| Compound | Symmetry | System | experimental value | Functional | Remark | Result |
|---|---|---|---|---|---|---|
| tetragonal Zn<sub>3</sub>S<sub>2</sub>Se | I-4m2 | - | - | DFT-PBEsol | - | volumetric mass density 4.650 g/cc; average distance from each atom to its closest neighbor 2.344 Å; unit cell dimension a 3.853 Å; c-axis lattice parameter 16.32 Å; average of the 4 shortest interatomic distances from the Zn site 2.359 Å |
| rhombohedral NbLi<sub>7</sub>O<sub>6</sub> | R3 | (0001) biaxial strain, ε<sub>∥</sub> = +2%, ε<sub>⊥</sub> = 0 | - | PET-OMat-S (machine-learned potential) | - | ΔE vs. the undeformed cell 4.744 meV/atom; mean in-plane normal stress in the tension-positive convention 3.803 GPa |
| zinc blende ZnSe | F-43m | biaxially strained by -2% in the (001) plane | - | DFT-PBEsol | - | ΔE vs. the undeformed cell 4.909 meV/atom; mean in-plane normal stress in the tension-positive convention -1.681 GPa |
| YScN2 | P3m1 | - | - | vdW-DF2 | doubtful: the gap is so narrow that the bands may be crossed or inverted | theoretical minimum direct band gap 0.721 eV |
| Ge9Si | R3m | -0.5% biaxial strain in the (0001) plane | - | DFT-PBEsol | - | unit cell dimension a 3.972 Å; c-axis lattice parameter 48.92 Å; volumetric mass density 5.081 g/cc; average distance from each atom to its closest neighbor 2.429 Å; shortest Ge–X distance (X in the first shell) 2.398 Å; maximum first-shell Ge–neighbour separation r<sub>max</sub> 2.459 Å |
| rhombohedral GaP | R-3m | (10-10) biaxial strain, ε<sub>∥</sub> = -2.4%, ε<sub>⊥</sub> = 0 | GaP (F-43m): electron mass = 0.254 m_e (n-type, cyclotron mass, B along [100], pulsed-field cyclotron resonance) | mBJ | doubtful | average electron effective mass 0.32 mₑ |
| monoclinic Pd<sub>2</sub>Pt<sub>2</sub>GeSi<sub>3</sub> | Pm | biaxially strained by +2% in the (001) plane | - | DFT-PBEsol | - | unit cell dimension a 5.724 Å; lattice parameter b 3.632 Å; c-axis lattice parameter 5.908 Å; volumetric mass density 10.27 g/cc; average distance from each atom to its closest neighbor 2.447 Å; shortest Pt–X distance (X in the first shell) 2.427 Å |
| tetragonal AlBN<sub>2</sub> | P-4m2 | biaxially strained by +2% in the (100) plane | - | DFT-PBE | - | theoretical minimum direct band gap 2.934 eV |
| ZrPtP2Cl2 | P2/m | - | - | DFT-PBE | - | volumetric mass density 5.509 g/cc; average distance from each atom to its closest neighbor 2.401 Å; unit cell dimension a 6.004 Å; lattice parameter b 3.908 Å; c-axis lattice parameter 6.164 Å; conventional unit cell angle β 119.1 degrees |
| orthorhombic NiSi | Pmmn | - | NiSi (Pnma): highest zone-centre phonon = 398 cm⁻¹ (film, Raman scattering at room temperature) | DFT-PBEsol | without LO-TO splitting | highest optical phonon frequency at Γ 414 cm-1 |
| diamond (C) | - | -1% uniaxial strain parallel to [110] | unstrained C (diamond, Fd-3m): smallest direct gap = 7.3 eV (Γ25'v to Γ15c) | PBE0@PBE | - | theoretical minimum direct band gap 7.430 eV |
| orthorhombic Zr<sub>2</sub>PbBaO<sub>6</sub> | Cmmm | - | - | DFT (LDA) | - | reciprocal of the direction-averaged inverse hole effective mass 0.536 mₑ; relative energy vs. the Amm2 polymorph 8.91 meV/atom |
| cubic LaAlO3 | Pm-3m | - | volume = 11.11 Å³/atom (diffraction) | DFT-PBE | - | V/N 11.1 A^3/atom |
| orthorhombic V<sub>3</sub>TaO<sub>8</sub> | Cmmm | biaxially strained by -1.6% in the (100) plane | - | DFT-PBEsol | - | V/N 10.0 A^3/atom |
| trigonal AlLiS<sub>2</sub> | P3m1 | biaxially strained by +3% in the (0001) plane | - | DFT (r2SCAN) | - | theoretical minimum direct band gap 1.928 eV |
| monoclinic Sn<sub>2</sub>Pb<sub>3</sub>Se<sub>5</sub> | C2/m | at the lattice parameters of Pb<sub>3</sub>Sn<sub>2</sub>S<sub>5</sub> | - | DFT (r2SCAN) | - | average distance from each atom to its closest neighbor 2.922 Å; average of the 6 shortest interatomic distances from the Se site 2.957 Å |
| cubic Na<sub>6</sub>Te<sub>2</sub>O<sub>8</sub>FCl | Fm-3m | - | - | DFT-PBEsol | doubtful | average of the 4 shortest interatomic distances from the Te site 1.821 Å |
| trigonal AlGaP<sub>2</sub> | P3m1 | -1.5% uniaxial strain parallel to [11-20] | - | DFT-PBE | - | V/N 20.7 A^3/atom |
| monoclinic AlSc<sub>4</sub>N<sub>5</sub> | C2/m | biaxially strained by +1% in the (010) plane | - | DFT-PBE | - | maximum first-shell Sc–neighbour separation r<sub>max</sub> 2.324 Å; strain perpendicular to the (010) plane -0.437 % |
| monoclinic RbGeBrI<sub>2</sub> | Cm | - | - | MACE-MPA-0 (machine-learned potential) | without LO-TO splitting | highest optical phonon frequency at Γ 180 cm-1 |
| orthorhombic ZnCdO<sub>2</sub> | Pmc2<sub>1</sub> | +2% uniaxial strain parallel to [001] | - | B3LYP | - | theoretical minimum direct band gap 1.880 eV |
| orthorhombic HgSnPb<sub>2</sub>Te<sub>4</sub> | Imm2 | - | - | DFT (r2SCAN) | doubtful: it includes the strain energy of another functional's geometry | E<sub>f</sub> -0.30 eV/atom |
| tetragonal Os<sub>2</sub>Mn<sub>2</sub>LaB<sub>4</sub> | P4<sub>2</sub> | - | - | DFT-PBE | - | net spin moment 0.30 μ_B/atom |
| orthorhombic Ga<sub>4</sub>PAs<sub>2</sub>Sb | Pmm2 | - | - | PET-OMat-S (machine-learned potential) | without LO-TO splitting | highest optical phonon frequency at Γ 332 cm-1 |
| monoclinic WPtSe<sub>4</sub> | P2/m | - | - | PET-OMat-S (machine-learned potential) | doubtful: it includes the strain energy of another functional's geometry | E<sub>f</sub> -0.20 eV/atom |
| monoclinic Al<sub>6</sub>As<sub>2</sub>PSb<sub>3</sub> | Cm | [100], [010] shear strain component = +1.5% | - | DFT-PBEsol | - | average distance from each atom to its closest neighbor 2.480 Å; shortest P–X distance (X in the first shell) 2.386 Å; maximum first-shell P–neighbour separation r<sub>max</sub> 2.455 Å |
| hexagonal WO<sub>3</sub> | P6/mmm | at a pressure of 10 GPa | WO3 (hexagonal, P6/mmm): optical gap = 3.17 eV (nanostructure, hydrothermal nanosheet film grown with 20% ethanol, UV-Vis Tauc plot) | PBE0@PBE | - | theoretical band gap 2.90 eV |
| Pb3S2Se | Cmcm | - | - | PET-OMAD-S (machine-learned potential) | - | Debye characteristic temperature from elastic data 193.5 K |
| HgSiSb2 | R3m | - | - | DFT (LDA) | doubtful: it includes the strain energy of another functional's geometry | E<sub>f</sub> 0.25 eV/atom |
| cubic Hf<sub>2</sub>Pd | Fm-3m | at the lattice parameters of PdAl<sub>2</sub> | - | DFT-PBEsol | - | electronic DOS in a window of about ±0.2 eV centered on the Fermi energy 1.125 states/eV per atom; Fermi velocity averaged over the Fermi surface 4.158 10⁵ m/s |
| hexagonal VCrS<sub>4</sub> | P-6m2 | [11-20], [0001] shear strain component = +6.75% | - | vdW-DF-C09 | - | electronic DOS in a window of about ±0.2 eV centered on the Fermi energy 0.463 states/eV per atom; spin polarisation near the Fermi level -12.58 %; largest atomic spin magnetic moment 0.326 μB; ΔE vs. the undeformed cell 3.790 meV/atom; shearing stress 0.871 GPa |
| CaFe2HfO6 | R32 | - | - | DFT-PBE | - | V/N 10.7 A^3/atom |